Calculated properties

When unstrained LaGaO3 (orthorhombic perovskite, Pnma) is measured, the band gap is 4.4 eV. LaGaO3 in Imma (-1.6% biaxial strain parallel to (010)) was studied in PBEsol, where its theoretical band gap equals 3.6 eV. Within PBEsol, In4HfGeSi2O14 in Cm is found to have a theoretical band gap of 2.5 eV. Within r2SCAN, LaNiSnH2 in P63/mmc (-3% uniaxial strain along [0001]) is found to have a theoretical band gap of 0.0 eV. Sn2ZnTe3 in P-3m1 was studied in PBEsol, where its theoretical band gap equals 0.0 eV. SiMo4Ge7 in Pm (+1% biaxial strain in the (001) plane, other dimensions held) was studied in rev-vdW-DF2, where its theoretical band gap equals 0.0 eV. In the lab, AlSb (F-43m) shows a band gap of 1.6 eV. Within GW (G0W0@PBE), wurtzite AlSb is found to have a theoretical band gap of 1.5 eV. As measured, In0.5Ga0.5N (alloy, wurtzite, P63mc) has a band gap of 1.75 eV (film, 295 K, optical absorption). Within HSE06, ordered In0.5Ga0.5N in P3m1 is found to have a theoretical band gap of 1.5 eV. Within r2SCAN, Ni4AgCuSn2 in R-3m (under uniaxial strain of +2.25% in the [0001] direction) is found to have a theoretical band gap of 0.0 eV. Within GW (G0W0@LDA), In2AlP2As in P3m1 is found to have a theoretical band gap of 0.9 eV. Co3Pd3In2Sb2 in Pmm2 was studied in PBE+rVV10L, where its theoretical band gap equals 0.0 eV. BiScO3 in P4mm (at 2 GPa) was studied in HSE06, where its theoretical band gap equals 2.2 eV. TiAlN2 in P4/mmm was studied in PBE, where its theoretical band gap equals 0.0 eV.